In3CuLa (space group Fmm2); WC; average DOS within approximately ±0.4 eV of the Fermi level 0.354 states/eV per atom
InTl2Sc3S6 (space group C2/m); DFT (PBEsol); directionally averaged hole effective mass (harmonic mean) 0.278 m₀; Hill-averaged shear modulus GH 32.61 GPa; modulus of elasticity (Hill average) 82.06 GPa; Poisson's ratio (Voigt–Reuss–Hill average) 0.258; polycrystalline longitudinal elastic wave velocity vl 4.328 km s⁻¹
ZrCu2Ni2Ga (space group Imm2), +1% biaxial strain in the (001) plane, other dimensions held; DFT (r2SCAN) (remark: without LO-TO splitting); ω_max(Γ) 352 cm^-1
PbCs2F6 (space group P-3m1); PBE0; calculated energy gap 6.7 eV
InCoPdSc (space group F-43m); rSCAN; average DOS within approximately ±0.2 eV of the Fermi level 0.346 states/eV per atom; average electron speed at the Fermi level 5.713 10⁵ m/s; spin polarization near EF 31.20 %; highest spin magnetic moment among all atomic sites 1.481 μB
ZnMgCd4Se5Te (space group Cm), -2% (001) biaxial strain; hybrid DFT (HSE06); calculated energy gap 1.6 eV
Ag2B (space group P63/mmc); PET-OMat-S (machine-learned potential) (remark: without LO-TO splitting); ω_max(Γ) 427 cm^-1
VWGe2Si2 (space group Cm); hybrid DFT (HSE06); calculated energy gap 0.0 eV
Al2AgBaSi (space group Imm2); WC; average DOS within approximately ±0.2 eV of the Fermi level 0.264 states/eV per atom
Sr4CoAu (space group P4/mmm); hybrid DFT (HSE06); average DOS within approximately ±0.4 eV of the Fermi level 0.792 states/eV per atom; highest spin magnetic moment among all atomic sites 2.063 μB
Zr3B4 (space group Immm); hybrid DFT (HSE06); θD from the mean sound velocity 785.6 K
lead(IV) sulfide (space group Pnnm); hybrid DFT (HSE06); cell volume per atom 28 Å³ per atom
SnRh2Mg4Ge (space group P-6m2); DFT (PBEsol); min. optical phonon freq. at Γ (imag. as negative) 78.48 cm^-1
Zn2RuGe (space group P63/mmc); hybrid DFT (HSE06); average DOS within approximately ±0.2 eV of the Fermi level 0.338 states/eV per atom
Al4CuW (space group I4/mmm); DFT (PBEsol); B0 116 GPa
Al3PdZr2 (space group R-3m); HSE12s; cell volume per atom 17 Å³ per atom
MgBeH2F2 (space group C2); DFT (PBEsol); mean high-frequency relative permittivity 1.958; mean long-wavelength refractive index 1.399
Al3InAs4 (space group Pm), using the InAl3P4 cell parameters; PBE0@PBE; calculated energy gap 2.6 eV
Ag2InYSr2Se6 (space group Cm); DFT (PBEsol); density ρ 5.963 g/cm^3; mean nearest-neighbour distance 2.760 angstrom; unit-cell parameter a 18.08 angstrom; length of lattice vector b 4.046 angstrom; c lattice constant 8.371 angstrom; lattice angle β of the conventional cell 103.6 degrees
Pb5SrTe6 (space group C2/m); DFT (PBEsol) (remark: doubtful); total (electronic + ionic) dielectric constant 93
CdMg2CaO4 (space group Cmmm), +1.5% (001) biaxial strain; vdW-DF2; cell volume per atom 13 Å³ per atom
PdMoTiHf (space group F-43m); r2SCAN+rVV10; formation enthalpy -0.4 eV per atom
Bi2GaIn (space group Pmm2); hybrid DFT (HSE06); calculated energy gap 0.0 eV
Pt3Ag (space group I4/mmm); DFT (r2SCAN); average DOS within approximately ±0.2 eV of the Fermi level 1.241 states/eV per atom; average electron speed at the Fermi level 2.882 10⁵ m/s; directionally averaged bare plasma frequency 5.211 eV; Drude ħω_p (ab-plane component) 5.426 eV; orientation-averaged ρλ product 7.681 10⁻¹⁶ Ω m²; ρλ perpendicular to the c-axis 7.112 10⁻¹⁶ Ω m²
TcRbF6 (space group Fm-3m); DFT (PBEsol); average DOS within approximately ±0.2 eV of the Fermi level 2.070 states/eV per atom; Hill-averaged shear modulus GH 4.28 GPa; modulus of elasticity (Hill average) 11.52 GPa; elastic stiffness c11 32.58 GPa; elastic stiffness c12 2.64 GPa; elastic stiffness c44 1.17 GPa
MnP-type NiSi (space group Pnma), +4.5% biaxial strain in the (001) plane; DFT (r2SCAN); cell volume per atom 12 Å³ per atom [measured: unstrained NiSi (Pnma): volume 12.15 Å³/atom (diffraction)]
AlTaY (space group P4/nmm); HSE12s+SOC; average DOS within approximately ±0.2 eV of the Fermi level 0.468 states/eV per atom
TiPtSe3Te (space group P3m1), on the lattice of HfPtSe3Te; vdW-DF2; calculated energy gap 0.0 eV
InSc2N3 (space group P-3m1); DFT (PBEsol); cell volume per atom 12 Å³ per atom
Mg6SiSn (space group Amm2); DFT (PBEsol); average DOS within approximately ±0.2 eV of the Fermi level 0.361 states/eV per atom
NbTaZrSi6 (space group P2); hybrid DFT (HSE06) (remark: doubtful: it includes the strain energy of another functional's geometry); formation enthalpy -0.6 eV per atom
HfTaC2 (space group R3m); hybrid DFT (HSE06); cell volume per atom 12 Å³ per atom